## hexagonal Ni2In (P63/mmc)
DFT (PBE) results
average volume per atom: 14.2 Å3/atom
measured: volume = 13.56 Å³/atom (diffraction)

## ZnCuO2 (P4mm)
DFT-LDA results
remark: doubtful: it relaxed to a cell whose proportions differ from the given one's by over 8%
enthalpy of formation: -0.97 eV/atom

## Co2Pt3PdNi2 (Pmm2), -2% biaxial strain in the (100) plane
optB88-vdW results
calculated VBM–CBM gap: 0.00 eV

## 4H-ZnS (P63mc)
CHGNet 0.3.0 (machine-learned potential) results
remark: without LO-TO splitting
highest-frequency Γ mode without LO–TO splitting: 275 cm-1
measured: ZnS (F-43m): highest zone-centre phonon = 277.5 cm⁻¹ (16 K, Raman scattering)

## NaAgO2 (#12), +1.5% shear strain between [010] and [100]
vdW-DF-C09 results
strain-induced change in total energy: 0.214 meV atom⁻¹
shear stress: 0.356 GPa

## ordered Mg0.5Zn0.5O (#115), +2% biaxial strain in the (001) plane, other dimensions held
GW (G0W0 from PBE) results
calculated VBM–CBM gap: 3.40 eV
measured: Mg0.5Zn0.5O (alloy): band gap = 4.5 eV (film, metastable solid solution)

## BiSb5Se2Te7, 2D form
DFT (r2SCAN) results
calculated smallest direct gap: 0.992 eV

## TaMoCo4 (#216)
PET-OMat-S (machine-learned potential) results
isotropic aggregate V_P: 5.664 km s⁻¹
v_t (polycrystal): 3.183 km s⁻¹
Debye temperature derived from elastic moduli: 456.9 K

## Ga3B3N5P (#156)
rev-vdW-DF2 results
calculated VBM–CBM gap: 0.35 eV

## Hg2SSe (P3m1)
PET-OMat-S (machine-learned potential) results
average volume per atom: 28.9 Å3/atom

## WSnTe4 (#187)
rev-vdW-DF2 results
enthalpy of formation: 0.03 eV/atom

## Ba2ZrTiO6 (#123), +3% biaxial strain in the (001) plane, other dimensions held
DFT (PBEsol) results
mean in-plane normal stress in the tension-positive convention: 10.24 GPa

## Pb2HfSnO6 (#123)
DFT (PBEsol) results
mass density: 9.754 g cm⁻³
average nearest-neighbour interatomic distance: 2.206 angstrom
a: 4.110 angstrom
c lattice constant: 8.141 angstrom
average distance from the Pb site to its 12 nearest neighbors: 2.897 angstrom

## Ni3AgN (Pm-3m)
rVV10 results
remark: doubtful: it includes the strain energy of another functional's geometry
enthalpy of formation: 0.07 eV/atom

## InSbSeTe2 (#160)
rev-vdW-DF2 results
a: 4.217 angstrom
c lattice constant: 29.31 angstrom
mass density: 6.300 g cm⁻³
average nearest-neighbour interatomic distance: 2.950 angstrom

## BaAuTeF (P4/nmm)
PBE+D3(BJ) results
average volume per atom: 24.0 Å3/atom